Computed values

Formula	Space group	Case	Functional	Remark	Result	expt.
Ti3NbC4	R-3m, rhombohedral	-	GGA-PBEsol	-	elastic modulus C33 518.8 GPa; elastic modulus C44 212.5 GPa; Poisson's ratio νH in the Hill approximation 0.207; longitudinal wave velocity of the polycrystalline aggregate 9.755 km s⁻¹; polycrystalline transverse sound velocity 5.927 km s⁻¹; elastic Debye temperature θD 899.2 K	-
ZnSnF6	P312, trigonal	-	PET-MAD-S 1.6 (machine-learned potential)	-	elastic modulus C44 42.70 GPa; Poisson's ratio νH in the Hill approximation 0.253; longitudinal wave velocity of the polycrystalline aggregate 4.466 km s⁻¹; polycrystalline transverse sound velocity 2.570 km s⁻¹; elastic Debye temperature θD 364.5 K	-
GaSbO4	P2_1/c, monoclinic	-	MACE-MPA-0 (machine-learned potential)	-	bulk modulus 176 GPa	-
HfNiSi	I4/mmm, tetragonal	-	GGA-PBEsol	without LO-TO splitting	highest optical phonon frequency at Γ 390 cm-1	-
Cu2TeF6	P-31m	-	GGA-PBEsol	doubtful	average high-frequency dielectric constant 8.968; orientationally averaged refractive index in the long-wavelength limit 2.995	-
Ta3PtN	Pm-3m	on the lattice of V3PtN	HSE	-	theoretical band gap 0.0 eV	-
B19 NbPt	-	-1.6% uniaxial strain along [001]	HSE	-	V/N 16 Å3/atom	-
CaBiAsO6	P312, trigonal	-	LDA	-	electron effective mass 0.42 m0	-
Sc3Ir2In3	P-62m	-	HSE	-	theoretical band gap 0.0 eV	-
Ag3Bi	Pmmn, orthorhombic	on the lattice of Ag3Sb	r²SCAN	-	D(E) averaged from about 0.2 eV below to about 0.2 eV above EF 0.255 states/eV per atom	-
TaAgPtPd	I-4m2, tetragonal	-	GGA-PBEsol	-	ρ0λ averaged over transport directions 12.26 10⁻¹⁶ Ω m²; basal-plane resistivity scaling figure of merit (ρ0λ) 9.147 10⁻¹⁶ Ω m²; c-axis resistivity–mean free path product 38.26 10⁻¹⁶ Ω m²; Poisson's ratio νH in the Hill approximation 0.362; longitudinal wave velocity of the polycrystalline aggregate 4.528 km s⁻¹; polycrystalline transverse sound velocity 2.108 km s⁻¹	-
Cd2Si2P3As	C2, monoclinic	-	mTASK	-	electron effective mass 0.35 m0	-
AcSCl	F-43m	-1% biaxial strain in the (111) plane	PET-OMat-S (machine-learned potential)	without LO-TO splitting	highest optical phonon frequency at Γ 214 cm-1	-
Ta3ZrW2C3	P3m1	-	HSE	-	D(E) averaged from about 0.2 eV below to about 0.2 eV above EF 0.396 states/eV per atom	-
stannite Cu2ZnSnS4	-	-	GGA-PBEsol	-	polycrystalline shear modulus in the Voigt-Reuss-Hill approximation 30.42 GPa; E_VRH 80.92 GPa; elastic modulus C11 103.3 GPa; elastic modulus C12 68.47 GPa; elastic modulus C13 66.66 GPa; elastic modulus C33 105.2 GPa	-
Ag5Al	P4/mmm, tetragonal	at 3 GPa	EAM (force field)	-	V/N 16 Å3/atom	-
Pt4Si3Ge	Pm, monoclinic	-2% uniaxial strain along [001]	r²SCAN+rVV10	-	theoretical band gap 0.0 eV	-
SrCu2O2	I4_1/amd, tetragonal	-2% uniaxial strain along [001]	r²SCAN+D4	-	theoretical band gap 2.1 eV	SrCu2O2 (I41/amd): optical gap 3.34 eV (at an unstated temperature, by spectroscopic ellipsometry, on a polycrystal)
Ta2W2Cu	I4/mmm, tetragonal	-	r²SCAN	-	D(E) averaged from about 0.4 eV below to about 0.4 eV above EF 0.613 states/eV per atom; highest Γ-point phonon frequency of the simulation cell 209.5 cm-1	-
Cu2FeSiS4	I-42m, tetragonal	-	SevenNet-l3i5 (machine-learned potential)	not the ground state	lowest ω_opt(Γ) (< 0 if imaginary) 77.56 cm-1	-
zinc-blende InP	F-43m, cubic	-	HLE17	-	theoretical band gap 0.9 eV	band gap 1.35 eV (300 K)
ZnInGaZrN4	Pm	-	HISS+SOC	-	V/N 13 Å3/atom	-
CsBr	P63/mmc	-	GGA-PBEsol	-	average high-frequency dielectric constant 2.683; orientationally averaged refractive index in the long-wavelength limit 1.638; Δn (ne − no) 0.040	CsBr (Pm-3m): electronic permittivity 2.83, refractive index 1.67 (infrared optical material)
Sc2O3	R-3, rhombohedral	-	DD-r²SCANH+SOC	-	theoretical Eg (direct) 6.987 eV	Sc2O3 (Ia-3): band gap 5.9 eV (single crystal)
RbNaSn2Cl6	R3	on the lattice of KNaSn2Cl6	GGA-PBEsol	without LO-TO splitting	highest optical phonon frequency at Γ 242 cm-1	-
HgC2N2S2	P-1, triclinic	on the lattice of MnC2N2S2	r²SCAN+rVV10	-	theoretical band gap 2.5 eV	-
Mg4CdS5	R3m	-	HSE	-	theoretical Eg (direct) 3.349 eV	-
BaSr3Pd	I4mm, tetragonal	-	r²SCAN	-	cell parameter a 6.147 angstrom; length of lattice vector c 12.69 angstrom; ρ 3.510 g/cc; avg. NN distance rNN 3.042 angstrom	-
HfIr3	Pm-3m, cubic	+1.5% shear strain between [001] and [110]	PET-OMat-S (machine-learned potential)	-	lowest ω_opt(Γ) (< 0 if imaginary) 119.9 cm-1	-
CoAsO4	C2/m, monoclinic	at 2 GPa	HSE06+D3(BJ)	-	theoretical band gap 4.3 eV	-
Ti2TaAu	Ama2, orthorhombic	on the lattice of Ti2VAu	HSE	doubtful: the average over energy may be far from the value at the Fermi level itself, and can even change the other way	D(E) averaged from about 0.2 eV below to about 0.2 eV above EF 0.495 states/eV per atom	-
Cd4SSe2Te	P3m1, trigonal	-	PET-OMat-S (machine-learned potential)	-	bulk modulus 43 GPa	-